Calculated properties

LaNbSi3 (P63/mmc, hexagonal) by r²SCAN -> B0 120 GPa
Ca6TiO8 (Fm-3m, cubic) by r²SCAN -> B0 115 GPa
Mn2Fe4Ga2C (P4/mmm) by r²SCAN -> B0 127 GPa
YPd3S4 (Pm-3n, cubic) by r²SCAN -> B0 116 GPa
Sc2TiCo5B2 (P4/mbm, tetragonal) by r²SCAN+rVV10 -> B0 182 GPa
RbAgHfTe3 (P21/m, monoclinic) by r²SCAN -> B0 23 GPa
BeSnSb2 (I-42d, tetragonal) by r²SCAN+rVV10 -> B0 54 GPa
Cu3TaTe2Se2 (Cmm2) by r²SCAN+rVV10 -> B0 40 GPa
Ca2PbSnTe4 (P4/mmm, tetragonal) by r²SCAN+rVV10 -> B0 44 GPa
Cs2Cu2TiSe4 (P42/mcm, tetragonal) by r²SCAN -> B0 31 GPa
Li3MgNi4O8 (R-3m) by r²SCAN -> B0 160 GPa
Ti3Cu4Al2 (P-3m1, trigonal) by r²SCAN -> B0 140 GPa
NbMnCo4 (F-43m, cubic) by r²SCAN -> B0 187 GPa
Sr2GaGeN (P21/m) by r²SCAN -> B0 53 GPa
La2Fe2Te5 (Cmc21, orthorhombic) by r²SCAN -> B0 52 GPa
TiP-type hafnium phosphide by r²SCAN -> B0 153 GPa
Al4SiC4 (P63mc, hexagonal) by r²SCAN+rVV10 -> B0 181 GPa; vs measured: bulk modulus 182 GPa (powder, 295 K, energy-dispersive synchrotron X-ray diffraction to 6 GPa)
Ag2BeSiS4 (Pc) by r²SCAN+rVV10 -> B0 77 GPa
Mg2V4O9 (C2/c, monoclinic) by r²SCAN -> B0 200 GPa
NbAs (niobium arsenide) (I41md, tetragonal) by r²SCAN+rVV10 -> B0 176 GPa; vs measured: bulk modulus 179.6 GPa (tetragonal, powder, 300 K, high-pressure XRD)
BiMnGaO5 (Pbam, orthorhombic) by r²SCAN+U -> B0 175 GPa
YAgPb (P-62m) by r²SCAN -> B0 73 GPa
MnGe2Se4 (Pnma, orthorhombic) by r²SCAN -> B0 30 GPa
Ba3Ni2O6 (I4/mmm) by r²SCAN -> B0 104 GPa
BaTi2Nb2O6 (I4/mmm, tetragonal) by r²SCAN -> B0 183 GPa
La3O3S (R-3, rhombohedral) by r²SCAN -> B0 90 GPa
Fe7Pt (Im-3m, cubic) by r²SCAN -> B0 194 GPa
ReOs3Si4 (R3) by r²SCAN -> B0 236 GPa
SrBiSe2F (P21/m, monoclinic) by r²SCAN+rVV10 -> B0 45 GPa
LiMgIn (P63/mmc, hexagonal) by r²SCAN -> B0 38 GPa
LaCrSbO6 (Cc, monoclinic) by r²SCAN+U -> B0 143 GPa
spinel Cu2GeO4 (I41/amd) by r²SCAN -> B0 108 GPa